DFT results

Within r²SCAN, the (010) face of Al4As3Sb [Cm] (8.2-Å-thick slab) is found to have a computed minimum direct energy gap of 1.610 eV.
When bulk SiO2 (P42/mnm) is measured, the optical gap is 8.75 eV (single crystal, 290 K, optical absorption threshold). Within HSE, the (001) face of low cristobalite (silica) (7.0-Å-thick slab) is found to have a computed minimum direct energy gap of 5.347 eV.
Within r²SCAN0, a neutral missing Al atom (site 2 of 2) in ScInAl2N4 [P3m1] (32 atoms/cell) is found to have a computed largest energy gap near the Fermi level of 2.621 eV, a computed electronic gap between occupied and empty levels of 2.621 eV, a net μ_spin per cell of 3 Bohr magnetons and a largest local magnetic moment (spin contribution) of 0.598 Bohr magnetons.
Within GGA-PBEsol, Fe4SbAs3S4 [P1] (remark: doubtful) is found to have a me* of 1.12 m_0.
Within GGA-PBEsol, In8Ga2PNAs8 [C2] is found to have a density ρ of 5.609 g/cc, a mean nearest-neighbour distance of 2.470 Å, a lattice parameter a of 5.870 Å, a b-axis length of 29.25 Å, a unit-cell edge length c of 5.871 Å and an angle between the a and c axes of the conventional cell of 90.31 °.
Within GGA-PBE, the (001) surface of monoclinic ZrO2 [P21/c] (5.2 Å film) is found to have an E_vac − E_VBM of 7.08 eV.
Within GGA-PBEsol, the (100) face of NbReSi4 [C2/m] (7.9-Å-thick slab) is found to have a work function of 4.83 eV.
Within LDA, K at the Ba position in BaSrCuO2Br [R3m] (sublattice concentration 1/4) is found to have a lattice parameter a of 4.056 Å, a unit-cell edge length c of 28.44 Å, a mean distance between the dopant and its 3 nearest neighbours of 2.558 Å and a volume change per atom of -0.600 %.